Simulation summary

[rev-vdW-DF2] trigonal ReWSeTe3 [P3m1, trigonal]: DOS near EF (about ±0.2 eV) = 0.557 states/eV per atom
[DFT (PBEsol)] orthorhombic barium lead zirconium oxide BaPbZr2O6 [Pmm2, orthorhombic], under uniaxial strain of +0.8% in the [001] direction: electron band mass = 0.68 m_0
[MACE-MPA-0 (machine-learned potential)] cubic tantalum platinum silicide TaPtSi [F-43m, cubic], at the lattice parameters of TaNiSi (remark: without LO-TO splitting): highest phonon wavenumber at q = 0 (without LO–TO splitting) = 335 1/cm
[DFT (PBEsol)] rhombohedral aluminum gallium oxide Al3GaO6 [R-3, rhombohedral], -2% biaxial strain parallel to (0001): electron band mass = 0.41 m_0
[DFT (PBE)] cubic intermetallic Li3Ag [Fm-3m, cubic]: cell volume per atom = 17.0 Å³/atom
[DFT (PBE)] elpasolite YNaRb2F6: bulk modulus K = 34 GPa
[DFT (PBEsol)] monoclinic intermetallic RuIrCo2 [C2/m, monoclinic], uniaxial strain ∥ [010]: +1.6%, transverse dimensions constant: magnetic moment = 0.68 μB per atom
[PBE+D3(BJ)] Bi2SbSe3 [P3m1]: cell volume per atom = 28.3 Å³/atom
[r2SCAN meta-GGA] hexagonal intermetallic Th5Sn3 [P63/mcm, hexagonal] (remark: doubtful): DOS near EF (about ±0.4 eV) = 0.765 states/eV per atom
[MACE-MPA-0 (machine-learned potential)] tetragonal strontium zirconium niobium oxide Sr2ZrNbO6 [P4/mmm, tetragonal]: bulk modulus K = 159 GPa
[HSE06 hybrid DFT] CdMnSeTe [Cm], +1.5% uniaxial strain along [100], other dimensions held: magnetic moment = 0.00 μB per atom
[PET-MAD-S 1.6 (machine-learned potential)] orthorhombic lead aluminum niobium oxide Pb2AlNbO6 [Pmm2, orthorhombic], -0.75% biaxial strain parallel to (001): ΔE vs. the undeformed cell = 1.154 meV per atom, mean in-plane stress (negative in compression) = -1.974 GPa
[r2SCAN meta-GGA] hexagonal strontium gold arsenide SrAuAs [P63/mmc, hexagonal]: cell volume per atom = 24.8 Å³/atom
[HSE06@PBE] tetragonal PtGeO2 [P4mm, tetragonal]: calculated Eg = 1.81 eV
[PET-OMat-S (machine-learned potential)] monoclinic yttrium scandium nitride YSc4N5 [C2/m, monoclinic], -2% biaxial strain parallel to (001): cell volume per atom = 11.8 Å³/atom
[DFT-LDA] ScMn2AlC [P4/mmm], spins alternating (110) planes: magnetic moment = 0.00 μB per atom
[PBE+D3(BJ)] Cd3ZnSe4 [P3m1], -2.25% biaxial strain in the (0001) plane: electron band mass = 0.07 m_0
[PET-OMat-S (machine-learned potential)] wurtzite MgTe [P63mc], +1% biaxial strain in the (0001) plane: cell volume per atom = 34.9 Å³/atom [measured: unstrained MgTe (P63mc): volume 33.00 Å³/atom (diffraction)]
[DFT (PBEsol)] cubic intermetallic IrCoCuAl [F-43m, cubic]: cell volume per atom = 12.2 Å³/atom
[MACE-MPA-0 (machine-learned potential)] orthorhombic intermetallic IrCo3 [Cmmm, orthorhombic]: cell volume per atom = 12.1 Å³/atom
[PET-MAD-S 1.6 (machine-learned potential)] cubic calcium niobium oxide CaNbO3 [Pm-3m, cubic], at 20 GPa: lowest zone-center optical phonon frequency (negative if imaginary) = -61.44 1/cm
[DFT-LDA] NbW2Mo3 [C2/m], -0.8% biaxial strain in the (001) plane: cell volume per atom = 15.3 Å³/atom
[MACE-MPA-0 (machine-learned potential)] trigonal tungsten molybdenum boride W3MoB8 [P3m1, trigonal], under uniaxial strain of +1.6% in the [0001] direction: cell volume per atom = 9.4 Å³/atom
[DFT (PBEsol)] wurtzite indium monobismuthide: relative energy vs. the Immm polymorph = 61.44 meV per atom